Computed values

Within PBEsol, Ti3Mo3Al4 [Amm2] is found to have a density of states within about 0.2 eV of the Fermi energy of 0.434 states/eV per atom.
hcp La ((0001) biaxial strain, ε = +1.6%) was studied in LDA (remark: doubtful), where its ΔE vs. the undeformed cell equals 2.164 meV per atom.
Within LDA, ordered Sc0.8Al0.2N [C2/m] is found to have an E_f of -2.12 eV per atom.
Within HSEsol, ordered CdSe0.5Te0.5 [R3m] ((0001) plane strained biaxially by +2.4%, remaining dimensions unchanged) is found to have a calculated band gap of 0.83 eV.
Within PBEsol, NaLiGa2Te4 [P-42c] is found to have a density ρ of 4.506 g/cc, a mean distance to the closest neighbouring atom of 2.688 Å, a unit-cell parameter a of 6.676 Å and a c lattice constant of 11.24 Å.
Within rVV10, NbWAl10 [P312] (remark: doubtful: it includes the strain energy of another functional's geometry) is found to have an E_f of -0.19 eV per atom.
Within PBEsol, MnCo3Ni [R3m] (at 2 GPa) is found to have a density of states within about 0.2 eV of the Fermi energy of 1.325 states/eV per atom, a spin polarisation near the Fermi level of -23.61 % and a largest on-site spin moment of 1.549 Bohr magnetons.
Sr2PbMoO6 [Fm-3m] (at 4.5 GPa) was studied in PET-OMat-S (machine-learned potential), where its mean atomic volume equals 15.2 Å³/atom.
Within PBE, Pb2ZrHfO6 [P4/mmm] (remark: doubtful) is found to have a m_h* (harmonic average over directions) of 0.450 m₀.
Within PET-MAD-S 1.6 (machine-learned potential), ordered Hf0.5Zr0.5N [P4/mmm] ((001) biaxial strain, ε = -1%) is found to have a mean atomic volume of 11.7 Å³/atom.
Ba2ZrTiO6 [Fm-3m] was studied in r²SCAN, where its calculated band gap equals 2.89 eV. When Ba2ZrTiO6 (alloy, Pm-3m) is measured, the band gap is 3.3 eV (diffuse reflectance).
Within r²SCAN, Na2Be2O3 [P21/c] (+3.38% [001]/[010] shear strain) (remark: without LO-TO splitting) is found to have an ω_max(Γ) of 844 cm-1.